Simulation summary

Compound	Symmetry	Theory	Remark	Result	measured
La2AgP2O	C2/m	DFT (r2SCAN)	-	calculated lowest direct bandgap 0.41 eV	-
Sm3RuO7	Amm2	DFT (r2SCAN)	4f levels left out	calculated lowest direct bandgap 1.32 eV	-
Mg2CdSeS2	Cmc21	r²SCAN+rVV10	-	calculated lowest direct bandgap 2.93 eV	-
PtP2O6F2	P-3	r²SCAN+rVV10	-	calculated lowest direct bandgap 3.01 eV; calculated SOC-corrected band gap 2.93 eV	-
La3MnAlS7	P63	DFT (r2SCAN)	-	calculated lowest direct bandgap 2.17 eV	-
Ba2(HF)3(AsF6)(BF4)2F	P63/mmc	DFT (r2SCAN)	-	calculated lowest direct bandgap 6.64 eV	-
Nd2Cu(SO4)2(TeO3)2	P-1	DFT (r2SCAN)	4f levels left out	calculated lowest direct bandgap 1.77 eV; calculated SOC-corrected band gap 1.76 eV	-
Zn3WN4	I-42m	DFT (r2SCAN)	-	calculated lowest direct bandgap 2.63 eV; calculated SOC-corrected band gap 2.46 eV	Zn3WN4 (Pmn21): band gap 4.0 eV (powder, diffuse reflectance)
Ba5Cr5O14	C2/m	r²SCAN+U	-	calculated lowest direct bandgap 0.21 eV	-
LiCaAlN2	P21/c	DFT (r2SCAN)	-	calculated lowest direct bandgap 3.29 eV	-
Zn2SnSiAs4	I-4	DFT (r2SCAN)	-	calculated lowest direct bandgap 0.98 eV; calculated SOC-corrected band gap 0.88 eV	-
KNaLaTaO5	P4/nmm	DFT (r2SCAN)	-	calculated lowest direct bandgap 4.19 eV; calculated SOC-corrected band gap 4.12 eV	-
LaGaTe2	P21/m	r²SCAN+rVV10	-	calculated lowest direct bandgap 1.32 eV; calculated SOC-corrected band gap 1.21 eV	-
Ag5VS4F2	Amm2	DFT (r2SCAN)	-	calculated lowest direct bandgap 0.73 eV	-
BaSc2O4	Fd-3m	DFT (r2SCAN)	-	calculated lowest direct bandgap 4.13 eV	-
HfNb3O6	R-3	DFT (r2SCAN)	-	calculated lowest direct bandgap 1.50 eV; calculated SOC-corrected band gap 1.27 eV	-
Ba3Ho2Cu2PtO10	C2/m	DFT (r2SCAN)	4f levels left out	calculated lowest direct bandgap 1.58 eV; calculated SOC-corrected band gap 1.46 eV	-
GaSiO3	P-31m	DFT (r2SCAN)	-	calculated lowest direct bandgap 4.58 eV	-
K2NiAs2	Cmcm	r²SCAN+rVV10	-	calculated lowest direct bandgap 0.33 eV	-
NaGaSi2O6 clinopyroxene	-	DFT (r2SCAN)	-	calculated lowest direct bandgap 5.42 eV	-
Ba2SrWO6	C2/m	DFT (r2SCAN)	-	calculated lowest direct bandgap 3.46 eV; calculated SOC-corrected band gap 3.30 eV	-
NiVF6	P-1	r²SCAN+U	-	calculated lowest direct bandgap 1.44 eV	-
BaSrPtO3	C2/m	DFT (r2SCAN)	-	calculated lowest direct bandgap 1.28 eV; calculated SOC-corrected band gap 0.90 eV	-
kesterite Ag2ZnGeS4	I-4	DFT (r2SCAN)	-	calculated lowest direct bandgap 1.45 eV	Ag2ZnGeS4 (tetragonal, I-42m): band gap 2.5 eV